| Crystal | Space group | System | Method | Remark | Top optical phonon [cm⁻¹] | measured |
|---|---|---|---|---|---|---|
| NbZrCN | No. 109 | - | r²SCAN | without LO-TO splitting | 628 | - |
| B2 nickel monoaluminide | No. 221 | - | LDA | without LO-TO splitting | 309 | - |
| fluorite-type strontium dichloride | - | +2% biaxial strain in the (001) plane | PET-OMat-S (machine-learned potential) | without LO-TO splitting | 173 | - |
| Al2NP | R-3m | - | PET-OMAD-S (machine-learned potential) | without LO-TO splitting | 494 | - |
| scheelite-type BaMoO4 | I41/a | at 12 GPa | PBEsol | without LO-TO splitting | 916 | BaMoO4 (I41/a) at ambient pressure: highest zone-centre phonon 892 cm⁻¹ (spontaneous Raman) |
| L10 AuCu | P4/mmm | +1.5% biaxial strain in the (001) plane | PBEsol | without LO-TO splitting | 201 | - |
| beta-strontium carbodiimide | - | +0.8% biaxial strain in the (0001) plane | PBEsol | without LO-TO splitting | 2039 | - |
| antifluorite dilithium telluride | - | -1.2% uniaxial strain along [111] | PBEsol | without LO-TO splitting | 313 | - |
| CdO | Fm-3m | +1.5% biaxial strain in the (111) plane | SevenNet-0 (machine-learned potential) | without LO-TO splitting | 231 | unstrained CdO (rocksalt, Fm-3m): highest zone-centre phonon 262 cm⁻¹ (infrared measurements) |
| yttrium copper arsenide (YCuAs2) | No. 129 | - | PBEsol | without LO-TO splitting | 224 | - |
| RuIrCuAl | P4mm | - | PET-OMat-S (machine-learned potential) | without LO-TO splitting | 312 | - |
| HfTi2C2N | P-3m1 | - | PBEsol | without LO-TO splitting | 672 | - |
| B2 rhodium aluminide | No. 221 | at 1.5 GPa | LDA | without LO-TO splitting | 300 | - |
| B2 cobalt monoaluminide | No. 221 | +0.75% uniaxial strain along [110] | BLYP | without LO-TO splitting | 296 | - |
| calcium subnitride | No. 166 | -1.5% biaxial strain in the (0001) plane | revPBE | without LO-TO splitting | 412 | - |
| wurtzite aluminium nitride | No. 186 | +1% biaxial strain in the (0001) plane | PBEsol | without LO-TO splitting | 706 | AlN (F-43m): highest zone-centre phonon 646 cm⁻¹ (film, infrared spectroscopic ellipsometry) |
| zinc blende aluminium arsenide | - | -1.6% uniaxial strain along [001] | GFN1-xTB (tight binding) | without LO-TO splitting | 340 | unstrained AlAs (zinc blende, F-43m): highest zone-centre phonon 363 cm⁻¹ (Raman) |
| calcium cadmium antimonide (CaCd2Sb2) | No. 164 | - | PBEsol | without LO-TO splitting | 164 | - |
| Zr2HfCN2 | No. 156 | - | PET-OMAD-S (machine-learned potential) | without LO-TO splitting | 601 | - |
| lanthanum yttrium nitride (La3YN) | No. 221 | - | r²SCAN | without LO-TO splitting | 202 | - |
| elemental tin | No. 194 | - | PBEsol | without LO-TO splitting | 188 | Sn (β-Sn, I41/amd): highest zone-centre phonon 132.5 cm⁻¹ (Γ5 mode, neutron scattering) |
| HfNbB2 | R-3m | on the lattice of HfNbC2 | SevenNet-0 (machine-learned potential) | without LO-TO splitting | 606 | - |
| CsCl-type ruthenium monoaluminide | - | - | PBEsol | without LO-TO splitting | 322 | - |
| ZrTa2C3 | Immm | - | PET-OMAD-S (machine-learned potential) | without LO-TO splitting | 644 | - |
| ceria (CeO2) | Fm-3m | +0.75% biaxial strain in the (001) plane | PBEsol | without LO-TO splitting | 440 | unstrained CeO2 (cubic fluorite, Fm-3m): highest zone-centre phonon 462 cm⁻¹ (powder, Raman spectroscopy) |
| intermetallic CuAl3 | No. 221 | - | PET-OMAD-S (machine-learned potential) | without LO-TO splitting | 328 | - |
| B3 aluminum monophosphide | - | +3% biaxial strain in the (001) plane | PBEsol | without LO-TO splitting | 423 | unstrained AlP (zincblende, F-43m): zone-centre TO phonon 54.5 meV |
| Zn2BeS2Se | No. 156 | -1.5% biaxial strain in the (0001) plane | PBEsol | without LO-TO splitting | 582 | - |
| ordered Sc0.5In0.5N | No. 156 | - | MACE-MPA-0 (machine-learned potential) | without LO-TO splitting | 509 | - |
| intermetallic Li2RhAl | No. 216 | - | LDA | without LO-TO splitting | 458 | - |
| hafnium titanium silicide (HfTiSi) | No. 216 | - | PET-OMat-S (machine-learned potential) | without LO-TO splitting | 243 | - |
| lithium niobite (LiNbO2) | - | +1.5% biaxial strain in the (0001) plane | PBEsol | without LO-TO splitting | 685 | - |